{"compound": "triclinic C12H4I4O2S4", "space_group": "P-1, No. 2", "method": "MACE-MPA-0+D3(BJ) (machine-learned potential)", "remark": "doubtful: it relaxed to a cell whose proportions differ from the given one's by over 8%", "ΔH_f [eV atom⁻¹]": -0.06}
{"compound": "monoclinic TlCu3Se2", "space_group": "C2/m, No. 12", "system": "(001) in-plane biaxial strain of +3%", "method": "vdW-DF-cx", "theoretical minimum direct energy gap [eV]": 0.274}
{"compound": "ZrSiS4", "space_group": "I41/amd", "method": "PBEsol", "volume [Å³/atom]": 20.8}
{"compound": "hexagonal Sc3Zr3MnSb2", "space_group": "P-62m, No. 189", "system": "pressurized to 2 GPa", "method": "PBEsol+DMFT", "maximum PM-phase persistent d-shell moment [μB]": 0.566, "highest instantaneous on-site magnetic moment of the d electrons [μB]": 2.048, "effective mass enhancement": 1.113}
{"compound": "hexagonal TiZnCu", "space_group": "P6/mmm, No. 191", "method": "PET-OMAD-S (machine-learned potential)", "lowest q = 0 optical phonon frequency ν_opt (minus sign if imaginary) [1/cm]": 74.55}
{"compound": "Zn7S3Se4", "space_group": "Imm2", "method": "r²SCAN", "volume [Å³/atom]": 21.3}
{"compound": "rhombohedral CrNiF6", "space_group": "R-3, No. 148", "system": "(0001) in-plane biaxial strain of -3%", "method": "r²SCAN", "net magnetic moment μ [μB per atom]": 0.00}
{"compound": "B1 yttrium monoselenide", "system": "pressurized to 1.5 GPa", "method": "r²SCAN", "remark": "without LO-TO splitting", "maximum zone-center phonon frequency (no LO-TO splitting) [1/cm]": 213}
{"compound": "In7Te10", "space_group": "R32", "experiment": "a = 14.873, c = 18.91 Å (diffraction)", "method": "r²SCAN", "lattice parameter a [Å]": 15.27, "c [Å]": 19.21, "mass density [g/cc]": 5.343, "mean NN distance [Å]": 2.790, "minimum first-shell coordination distance d_min of Te [Å]": 2.744, "maximum first-shell Te–neighbour separation r_max [Å]": 2.872}
{"compound": "monoclinic Nb4Mo8IrRh3", "space_group": "Cm, No. 8", "method": "r²SCAN", "volume [Å³/atom]": 15.8}
{"compound": "tetragonal SrCu2Se4", "space_group": "I4_1/a, No. 88", "system": "(001) in-plane biaxial strain of +3.6%", "method": "PBEsol", "strain energy E_s [meV atom⁻¹]": 7.058, "half-trace of the in-plane stress tensor (compression negative) [GPa]": 1.690}
{"compound": "TaCo4Au", "space_group": "F-43m", "system": "spins alternating (001) planes", "method": "PBEsol", "remark": "doubtful", "net magnetic moment μ [μB per atom]": 0.00}
{"compound": "Cu3AgAl4O8", "space_group": "R-3m", "method": "HSE06", "ΔH_f [eV atom⁻¹]": -2.14}
{"compound": "trigonal Mn6SSeTe4", "space_group": "P3m1, No. 156", "method": "HSE06", "maximum local spin moment [μB]": 4.578}
{"compound": "orthorhombic BaMn2NP", "space_group": "Cmcm, No. 63", "system": "pressurized to 10 GPa", "method": "r²SCAN", "remark": "not the ground state", "density of states within about 0.2 eV of the Fermi energy [states/eV per atom]": 0.580, "DOS spin polarization near E_F [%]": 28.62, "maximum local spin moment [μB]": 2.942}
{"compound": "massicot (plumbous oxide)", "system": "(100) in-plane biaxial strain of +3.6%", "method": "r²SCAN+rVV10", "average electron effective mass [m_0]": 0.36}